Highest zone-center phonon (calculated without LO-TO splitting), by material and method

### NiNb2O6 (Pbcn)
| source | value | notes |
|---|---|---|
| measured | 882 cm⁻¹ | columbite, orthorhombic, powder, 300 K, micro-Raman |
| PBEsol+U | 868 cm⁻¹ | calculated |
| r2SCAN+U | 878 cm⁻¹ | calculated |

### trigonal Te (P3221)
| source | value | notes |
|---|---|---|
| measured | 141 cm⁻¹ | Raman at room temperature |
| measured | 141.1 cm⁻¹ | hexagonal (trigonal) tellurium, Raman |
| DFT (PBE) | 129.4 cm⁻¹ | calculated |
| DFT-LDA | 124.6 cm⁻¹ | calculated |
| DFT (PBEsol) | 125.6 cm⁻¹ | calculated |
| rVV10 | 123 cm⁻¹ | calculated |
| r2SCAN meta-GGA | 142.2 cm⁻¹ | calculated |

### Gd2Hf2O7 (Fd-3m)
| source | value | notes |
|---|---|---|
| measured | 767 cm⁻¹ | powder, Raman |
| r2SCAN meta-GGA | 790 cm⁻¹ | calculated |

### TmMnO3 (Pnma)
| source | value | notes |
|---|---|---|
| measured | 619 cm⁻¹ | polycrystal, 295 K, Raman scattering |
| r2SCAN+U | 626 cm⁻¹ | calculated |

### CaC2-I (I4/mmm)
| source | value | notes |
|---|---|---|
| measured | 1864 cm⁻¹ | powder, Raman at room temperature |
| measured | 1858 cm⁻¹ | Raman |
| DFT (PBE) | 1861 cm⁻¹ | calculated |
| DFT (PBEsol) | 1862 cm⁻¹ | calculated |

### 1T-ZrS2
| source | value | notes |
|---|---|---|
| measured | 335 cm⁻¹ | Raman at room temperature |
| measured | 332.7 cm⁻¹ | 1T trigonal (phase I), powder, Raman scattering |
| DFT (PBE) | 319 cm⁻¹ | calculated |
| DFT (PBEsol) | 323 cm⁻¹ | calculated |
| DFT-LDA | 326 cm⁻¹ | calculated |
| PBE0 | 343 cm⁻¹ | calculated |
| r2SCAN meta-GGA | 327 cm⁻¹ | calculated |

### KMgF3 fluoroperovskite
| source | value | notes |
|---|---|---|
| measured | 498 cm⁻¹ | cubic perovskite, highest of three infrared-active f1u modes, infrared absorption |
| measured | 456.7 cm⁻¹ | single crystal, infrared reflectivity at room temperature |
| measured | 457 cm⁻¹ | at room temperature, by far-infrared reflectivity, on a single crystal |
| RPBE | 377.8 cm⁻¹ | calculated |
| DFT (PBE) | 429.2 cm⁻¹ | calculated |
| DFT-LDA | 521.8 cm⁻¹ | calculated |
| PBEsol+D3(BJ) | 493.8 cm⁻¹ | calculated |
| SevenNet-l3i5+D3(BJ) (machine-learned potential) | 456.8 cm⁻¹ | calculated |

### hauerite (MnS2) (Pa-3)
| source | value | notes |
|---|---|---|
| measured | 480 cm⁻¹ | pyrite, powder, Raman scattering in diamond anvil cell |
| r2SCAN meta-GGA | 478 cm⁻¹ | calculated |

### γ-GeSe (P63mc)
| source | value | notes |
|---|---|---|
| measured | 269 cm⁻¹ | gamma, hexagonal layered, Raman spectroscopy |
| DFT-LDA | 259.2 cm⁻¹ | calculated |
| r2SCAN+rVV10 | 258.8 cm⁻¹ | calculated |
| rVV10 | 240.3 cm⁻¹ | calculated |

### ZnWO4 (P2/c)
| source | value | notes |
|---|---|---|
| measured | 908 cm⁻¹ | wolframite, monoclinic, powder, 300 K, Raman scattering |
| measured | 906.9 cm⁻¹ | wolframite, 298 K, highest Raman-active mode, Ag; infrared modes not listed, Raman spectroscopy |
| measured | 906 cm⁻¹ | Raman spectroscopy |
| DFT-LDA | 897 cm⁻¹ | calculated |
| PBE0 | 929 cm⁻¹ | calculated |
| HSE06 hybrid DFT | 927 cm⁻¹ | calculated |
| DFT (PBE) | 861 cm⁻¹ | calculated |
| r2SCAN meta-GGA | 901 cm⁻¹ | calculated |

### zinc-blende BP (F-43m)
| source | value | notes |
|---|---|---|
| measured | 794 cm⁻¹ | zinc blende, 300 K, Raman scattering |
| DFT-LDA | 820.3 cm⁻¹ | calculated |
| PBE0 | 846 cm⁻¹ | calculated |
| HSE06 hybrid DFT | 843 cm⁻¹ | calculated |
| r2SCAN meta-GGA | 818.2 cm⁻¹ | calculated |
| DFT (PBEsol) | 810.4 cm⁻¹ | calculated |

### Bi2GeTe4 (R-3m)
| source | value | notes |
|---|---|---|
| measured | 159.8 cm⁻¹ | single crystal, 4 K, Raman scattering |
| measured | 152 cm⁻¹ | single crystal, 300 K, Raman scattering |
| DFT-LDA | 152.7 cm⁻¹ | calculated |
| optB88-vdW | 151.1 cm⁻¹ | calculated |
| optPBE-vdW | 143 cm⁻¹ | calculated |
| r2SCAN+rVV10 | 153 cm⁻¹ | calculated |
| rVV10 | 139.7 cm⁻¹ | calculated |

### Li2C2 (Immm)
| source | value | notes |
|---|---|---|
| measured | 1872 cm⁻¹ | powder, Raman at room temperature |
| PBE+D3(BJ) | 1872 cm⁻¹ | calculated |
| r2SCAN meta-GGA | 1930 cm⁻¹ | calculated |
| MACE-MPA-0 (machine-learned potential) | 1764 cm⁻¹ | calculated |
| DFT (PBE) | 1882 cm⁻¹ | calculated |
| DFT (PBEsol) | 1887 cm⁻¹ | calculated |

### pyrargyrite Ag3SbS3
| source | value | notes |
|---|---|---|
| measured | 322 cm⁻¹ | powder, 77 K, infrared absorption |
| r2SCAN meta-GGA | 334.8 cm⁻¹ | calculated |
| DFT (PBEsol) | 325.1 cm⁻¹ | calculated |
| DFT (PBE) | 323.4 cm⁻¹ | calculated |

### M-type YTaO4
| source | value | notes |
|---|---|---|
| measured | 825 cm⁻¹ | powder, Raman at room temperature |
| PET-OMAD-S (machine-learned potential) | 802.6 cm⁻¹ | calculated |
| DFT (PBEsol) | 804.9 cm⁻¹ | calculated |
| r2SCAN meta-GGA | 820.4 cm⁻¹ | calculated |
| PBE0 | 831.8 cm⁻¹ | calculated |
| HSE06 hybrid DFT | 830.9 cm⁻¹ | calculated |

### CsAgC2 (P42/mmc)
| source | value | notes |
|---|---|---|
| measured | 1965 cm⁻¹ | powder, Raman |
| r2SCAN meta-GGA | 2017 cm⁻¹ | calculated |
| DFT (PBEsol) | 1983 cm⁻¹ | calculated |